DFT results

UTlK2Se4 (space group P2/m) was studied in r²SCAN+rVV10, where its energy of formation equals -1.27 eV/atom.
Within r²SCAN+U, SrAcCoO4 (space group Ama2) is found to have a net moment of 0.29 μB/atom.
Within r2SCAN, Ga2In2IrSr (space group Pmma) is found to have an electrons per atom (filled shells, Ga 4s) of 1.1, a band centre from the Fermi level (filled shells, Ga 4s) of -6.43 eV, an electrons per atom (filled shells, Ga 4p) of 2.1 and a band centre from the Fermi level (filled shells, Ga 4p) of -3.58 eV.
Within r²SCAN+rVV10, NaSCN·2H2O (space group P-1) is found to have an electron mass (at 10° from [101]) of 1.1 m_e, an electron mass (at 25° from a) of 2.8 m_e and an electron mass (at 14° from the normal to the ac plane) of 4.3 m_e.
Ba4AsS2 (space group Cmcm) was studied in r²SCAN+rVV10, where its elastic constant (C11) equals 70.3 GPa, its elastic constant (C12) equals 24.8 GPa, its elastic constant (C13) equals 19.6 GPa, its elastic constant (C22) equals 50.8 GPa, its elastic constant (C23) equals 24.4 GPa and its elastic constant (C33) equals 52.3 GPa.
CaIn2ZrO6 (space group R3) was studied in r2SCAN, where its mean Bader basin volume (Ca) equals 11.7 Å³, its mean Bader basin volume (In) equals 12.2 Å³, its mean Bader basin volume (Zr) equals 10.4 Å³ and its mean Bader basin volume (O) equals 14.2 Å³.
W2Y2O9 (space group Pbcn) was studied in r2SCAN, where its hole mass (along b) equals 0.91 m_e and its hole mass (along c) equals 4.4 m_e.
GaRhTa (space group P63/mmc) was studied in r2SCAN, where its electrons per atom (filled shells, Ga 4p) equals 2.3 and its band centre from the Fermi level (filled shells, Ga 4p) equals -3.90 eV.
Within r2SCAN, Ga5Mg2 (space group I4/mmm) is found to have a bulk modulus of 63 GPa.
Within r²SCAN+rVV10, Na2UPu2Se6 (space group C2/m) is found to have a mean electron mass of 7.90 m_e.
Within r2SCAN, Pt4Fe3V2 (space group C2/m) is found to have a shear modulus of 96.9 GPa, a Young's modulus of 251 GPa, a Poisson ratio of 0.29, a density of 13.9 g/cm³, a hydrostatic bulk modulus of 203 GPa and a universal anisotropy index of 0.95.
FeC2O4·2H2O (space group C2/c) was studied in r²SCAN+U+rVV10, where its bulk over shear modulus equals 2.11, its longitudinal sound speed equals 4.67 km/s, its transverse sound speed equals 2.52 km/s, its mean sound speed equals 2.81 km/s, its Debye temperature equals 400 K and its minimum lattice thermal conductivity equals 1.2 W/(m K).
Within r2SCAN, Al9Fe4ErSi6 (space group P42/nmc) is found to have a plasma frequency of 0.54 eV, a rms Fermi velocity of 2.04 ×10⁵ m/s, a resistivity times mean free path of 402 ×10⁻¹⁶ Ω m², a lowest plasma frequency of 0.51 eV, a highest plasma frequency of 0.59 eV and a resistivity times mean free path along best axis of 316 ×10⁻¹⁶ Ω m².
HfAuN (space group I4/mmm) was studied in r2SCAN, where its calculated band gap with spin-orbit coupling equals 0.00 eV.
Within r2SCAN, MoW5 (space group C2/m) is found to have a mean Bader charge (W) of -0.03 e and a mean Bader charge (Mo) of 0.13 e.
magnesium selenide (space group Pm-3n) was studied in r²SCAN+rVV10, where its gap slope with pressure equals 44.8 meV/GPa, its calculated gap slope with log volume equals -1.80 eV, its calculated least direct gap slope with log volume equals -1.80 eV and its hydrostatic bulk modulus equals 40.1 GPa. Measurements on MgSe (Fm-3m) find a bulk modulus of 62.8 GPa (powder, energy-dispersive X-ray diffraction under pressure).